r2SCAN gives Th2BeSiC (space group R3m) (no spin) a cell volume per atom of 19 Å³/atom. Measurements on MoF3 (Pm-3m) find a volume of 14.81 Å³/atom (diffraction). HSE06 gives cubic molybdenum fluoride MoF3 (space group No. 221) a cell volume per atom of 17 Å³/atom. r2SCAN+D4 predicts that hexagonal tungsten selenide WSe2 (space group No. 194) has a cell volume per atom of 22 Å³/atom. PBEsol gives cubic potassium lithium cobalt hydride K2LiCoH6 (space group No. 225) a cell volume per atom of 11 Å³/atom. vdW-DF-cx gives rhombohedral platinum tin bromide PtSnBr6 (space group No. 148) a cell volume per atom of 29 Å³/atom. PBE predicts that tetragonal mercury zinc telluride HgZnTe2 (space group No. 115) has a cell volume per atom of 33 Å³/atom. r2SCAN+rVV10 gives rhombohedral strontium cadmium oxide SrCdO2 (space group No. 166) a cell volume per atom of 15 Å³/atom. Experiment gives NiFe (P4/mmm) a volume of 11.49 Å³/atom (diffraction). r2SCAN gives tetrataenite (NiFe) a cell volume per atom of 11 Å³/atom. PBE predicts that monoclinic yttrium bismuth selenide YBiSe3 (space group No. 10) has a cell volume per atom of 32 Å³/atom. Experimentally, GdZn (Pm-3m) has a volume of 23.68 Å³/atom (diffraction). r2SCAN gives GdZn (space group Pm-3m) a cell volume per atom of 23 Å³/atom. r2SCAN+rVV10 predicts that K2LiFe3P4 (space group Ibam) has a cell volume per atom of 20 Å³/atom. PBEsol gives tetragonal cesium chromium iron phosphide CsCrFeP2 (space group No. 119) a cell volume per atom of 21 Å³/atom. In the lab, Ge (Fd-3m) shows a volume of 22.63 Å³/atom (298 K, diffraction). r2SCAN predicts that hexagonal-diamond Ge (space group No. 194) has a cell volume per atom of 23 Å³/atom. r2SCAN predicts that tetragonal RuCsOBr4 (space group No. 131) has a cell volume per atom of 42 Å³/atom. r2SCAN predicts that tetragonal niobium nickel silicide Nb2Ni7Si5 (space group No. 139) has a cell volume per atom of 12 Å³/atom. r2SCAN gives Heusler Ni2ZrIn (space group Fm-3m) a cell volume per atom of 15 Å³/atom. In experiments on KAgF4 (I4/mcm), the volume is 16.17 Å³/atom (diffraction). r2SCAN predicts that tetragonal potassium silver fluoride KAgF4 (space group No. 140) has a cell volume per atom of 16 Å³/atom. r2SCAN gives Ba5Mg2Th2O11 (space group I4/mmm) a cell volume per atom of 17 Å³/atom. PBE predicts that tetragonal Ni-Ir-Cu compound Ni2Ir3Cu5 (space group No. 81) has a cell volume per atom of 13 Å³/atom. r2SCAN gives orthorhombic rubidium copper zirconium sulfide RbCuZrS3 (space group No. 63) a cell volume per atom of 23 Å³/atom. PBE gives orthorhombic Mn4O3S (space group No. 23) a cell volume per atom of 14 Å³/atom. r2SCAN+rVV10 gives trigonal Cr3SCl7 (space group No. 156) a cell volume per atom of 21 Å³/atom. r2SCAN predicts that monoclinic thallium thorium fluoride TlThF5 (space group No. 11) has a cell volume per atom of 16 Å³/atom. r2SCAN predicts that monoclinic cesium tin fluoride Cs3SnF5 (space group No. 6) has a cell volume per atom of 25 Å³/atom.